DFT results

r2SCAN+D3(BJ) gives Cl substituting for S (site 1 of 2) in ZrS2 (space group P63mc) (1 in 16) (remark: doubtful: the moment doesn't fit the electron count, so bands are partly filled on this k-mesh) a calculated largest gap near EF of 1.149 eV and a calculated energy separation between the highest filled and lowest empty states of 0.000 eV. Experiment gives undoped ZrS2 (phase not stated) a band gap of 1.68 eV (indirect). r2SCAN+rVV10 predicts that Sn incorporated on the Ta sublattice (SnTa) in monoclinic Zn3Ta2O8 (space group C2/c, monoclinic) (1-in-4 replacement) has a calculated largest gap near EF of 3.681 eV and a calculated energy separation between the highest filled and lowest empty states of 0.000 eV. In the lab, undoped Zn3Ta2O8 (C2/c) shows a band gap of 4.5 eV (powder, UV-Vis diffuse reflectance). TM gives a neutral H interstitial in PbP2O6 (space group P21/c) (72-atom cell) a calculated largest gap near EF of 3.986 eV and a calculated energy separation between the highest filled and lowest empty states of 0.270 eV. HISS predicts that Co incorporated on the Mg sublattice (Co(Mg)) in orthorhombic MgVO3 (space group Cmcm, orthorhombic) (1-in-6 replacement) has a calculated largest gap near EF of 5.379 eV, a calculated energy separation between the highest filled and lowest empty states of 5.379 eV, a net spin magnetic moment per cell of 9 Bohr magnetons and a largest local spin magnetic moment μ_spin of 2.656 Bohr magnetons. DFT (PBEsol) predicts that Cr incorporated on the Ag sublattice (CrAg) in chalcopyrite AgAlSe2 (1-in-10 replacement) has a calculated largest gap near EF of 0.427 eV and a calculated energy separation between the highest filled and lowest empty states of 0.000 eV. In the lab, undoped AgAlSe2 (I-42d) shows a band gap of 2.55 eV. HSE06 hybrid DFT predicts that Pb incorporated on the Al sublattice (Pb(Al)) in cubic AlVO4 (space group F-43m, cubic) (1-in-8 replacement) has a calculated largest gap near EF of 2.413 eV, a calculated energy separation between the highest filled and lowest empty states of 1.326 eV, a net spin magnetic moment per cell of 1 Bohr magnetons and a largest local spin magnetic moment μ_spin of 0.238 Bohr magnetons. HSE06 hybrid DFT gives a neutral Sc vacancy (site 2 of 2) in YScN2 (space group Pmmm) (24-atom cell) a calculated largest gap near EF of 0.329 eV, a calculated energy separation between the highest filled and lowest empty states of 0.000 eV, a net spin magnetic moment per cell of 2.996 Bohr magnetons and a largest local spin magnetic moment μ_spin of 0.394 Bohr magnetons. DD-PBE0 gives orthorhombic Ca2SnS4 (space group Pbam, orthorhombic) a calculated largest gap near EF of 1.859 eV and a calculated energy separation between the highest filled and lowest empty states of 1.859 eV. When Ca2SnS4 (orthorhombic) is measured, the band gap is 2.32 eV. HSE06 hybrid DFT gives H incorporated on the O sublattice (HO) (3-fold site) in sodalite-type Ca4Al6O13 (1-in-26 replacement) a calculated largest gap near EF of 5.269 eV and a calculated energy separation between the highest filled and lowest empty states of 0.000 eV. r2SCAN meta-GGA gives Ag incorporated on the Mg sublattice (AgMg) in monoclinic ordered Mg0.25Cd0.5Hg0.25S (space group Pm, monoclinic) (1-in-4 replacement) a calculated largest gap near EF of 1.311 eV and a calculated energy separation between the highest filled and lowest empty states of 0.000 eV. r2SCAN+rVV10 predicts that hexagonal Ca3BPO3 (space group P6_3/mmc, hexagonal) has a calculated largest gap near EF of 2.938 eV and a calculated energy separation between the highest filled and lowest empty states of 2.938 eV. r2SCAN meta-GGA predicts that Bi substituting for Hf (next to 6 Se) in a sheet of Hf3Zr2S4Se6 (1 in 6) (remark: doubtful: the moment doesn't fit the electron count, so bands are partly filled on this k-mesh) has a calculated largest gap near EF of 0.999 eV and a calculated energy separation between the highest filled and lowest empty states of 0.000 eV. SCAN0 predicts that As incorporated on the Bi sublattice (AsBi) in monoclinic LaTl2BiSe4 (space group P2/m, monoclinic) (1-in-4 replacement) has a calculated largest gap near EF of 1.655 eV and a calculated energy separation between the highest filled and lowest empty states of 1.655 eV. HISS predicts that Sc2InGaN4 (space group Pmmm) has a calculated largest gap near EF of 1.904 eV and a calculated energy separation between the highest filled and lowest empty states of 1.904 eV. MS2 gives Bi incorporated on the Te sublattice (BiTe) in tetragonal K2TeBr4I2 (space group I4/m, tetragonal) (1-in-4 replacement) (remark: doubtful: the moment doesn't fit the electron count, so bands are partly filled on this k-mesh) a calculated largest gap near EF of 1.878 eV and a calculated energy separation between the highest filled and lowest empty states of 0.000 eV. HSE06 hybrid DFT predicts that Se substituting for O in KTaO3 (space group Pm-3m) (1 in 24) has a calculated largest gap near EF of 2.704 eV and a calculated energy separation between the highest filled and lowest empty states of 2.704 eV. Experimentally, KTaO3 (Pm-3m) has a band gap of 3.5 eV (n-type). HSE06+D3(BJ) predicts that a neutral In vacancy (site 3 of 8) in In8Te3Se4S (space group P3m1) (48-atom cell) has a calculated largest gap near EF of 0.635 eV, a calculated energy separation between the highest filled and lowest empty states of 0.000 eV and a largest local spin magnetic moment μ_spin of 0.103 Bohr magnetons. HSE06 hybrid DFT gives monoclinic Mg2Zn4S5Se (space group Cm, monoclinic) a calculated largest gap near EF of 3.228 eV and a calculated energy separation between the highest filled and lowest empty states of 3.228 eV. DSH gives orthorhombic Cu2ZnSiSe4 a calculated largest gap near EF of 2.151 eV and a calculated energy separation between the highest filled and lowest empty states of 2.151 eV. When it is measured, the band gap is 2.2 eV (wurtz-stannite, indirect, E parallel to c, extrapolated to 0 K). HSE06 hybrid DFT predicts that monoclinic ordered Cs1.5K0.5AgSb (space group Pm, monoclinic) has a calculated largest gap near EF of 1.636 eV and a calculated energy separation between the highest filled and lowest empty states of 1.636 eV. HSE06 hybrid DFT gives monoclinic ordered GaP0.375As0.625 (space group P2, monoclinic) a calculated largest gap near EF of 1.874 eV and a calculated energy separation between the highest filled and lowest empty states of 1.874 eV. HISS gives Mg4SSe3 (space group Pmn21) a calculated largest gap near EF of 4.307 eV and a calculated energy separation between the highest filled and lowest empty states of 4.307 eV. optB86b-vdW gives monoclinic Mg2Ni3O8 (space group C2/m, monoclinic) a calculated largest gap near EF of 0.775 eV and a calculated energy separation between the highest filled and lowest empty states of 0.775 eV. HISS predicts that the neutral Ba self-interstitial (Ba(i)) in tetragonal NaBa4CuC2O10 (space group I-42m, tetragonal) (periodic cell with 36 atoms) has a calculated largest gap near EF of 2.725 eV and a calculated energy separation between the highest filled and lowest empty states of 2.725 eV. r2SCAN+D3(BJ) predicts that a neutral Cu interstitial defect (Cu(i)) in trigonal Hf2ZrS3Se3 (space group P31m, trigonal) (periodic cell with 27 atoms) has a calculated largest gap near EF of 0.890 eV and a calculated energy separation between the highest filled and lowest empty states of 0.000 eV. HSE06 hybrid DFT gives a neutral Bi vacancy (site 2 of 3) in LaBi3Fe4O12 (space group Pm) (40-atom cell) a calculated largest gap near EF of 1.057 eV, a calculated energy separation between the highest filled and lowest empty states of 0.000 eV, a net spin magnetic moment per cell of 37 Bohr magnetons and a largest local spin magnetic moment μ_spin of 4.109 Bohr magnetons. HSE06 hybrid DFT gives As substituting for Te (site 1 of 4) in WSTe (space group P1) (1 in 8) a calculated largest gap near EF of 0.567 eV and a calculated energy separation between the highest filled and lowest empty states of 0.000 eV. HSE06 hybrid DFT gives neutral antisite P on the Al sublattice (PAl) (next to 4 P) in trigonal ordered In0.25Al0.75P0.5As0.5 (space group P3m1, trigonal) (periodic cell with 32 atoms) a calculated largest gap near EF of 0.376 eV and a calculated energy separation between the highest filled and lowest empty states of 0.376 eV. DFT-LDA predicts that trigonal InSiTe3 (space group P-31m, trigonal) has a calculated largest gap near EF of 0.295 eV and a calculated energy separation between the highest filled and lowest empty states of 0.295 eV. r2SCAN0 predicts that Cr incorporated on the In sublattice (CrIn) in rhombohedral InGaZnO4 (space group R3m, rhombohedral) (1-in-4 replacement) has a calculated largest gap near EF of 4.439 eV, a calculated energy separation between the highest filled and lowest empty states of 4.439 eV, a net spin magnetic moment per cell of 3 Bohr magnetons and a largest local spin magnetic moment μ_spin of 2.694 Bohr magnetons. Experimentally, undoped InGaZnO4 (R-3m) has a band gap of 3.27 eV (powder, optical gap). HSE06 hybrid DFT gives Sn incorporated on the Bi sublattice (SnBi) in monoclinic Ca2ScBiO6 (space group P2_1/c, monoclinic) (1-in-4 replacement) a calculated largest gap near EF of 3.116 eV, a calculated energy separation between the highest filled and lowest empty states of 0.385 eV, a net spin magnetic moment per cell of 1 Bohr magnetons and a largest local spin magnetic moment μ_spin of 0.223 Bohr magnetons. HSE06 hybrid DFT predicts that monoclinic Ga2Al5PAs6 (space group Cm, monoclinic) has a calculated largest gap near EF of 2.030 eV and a calculated energy separation between the highest filled and lowest empty states of 2.030 eV.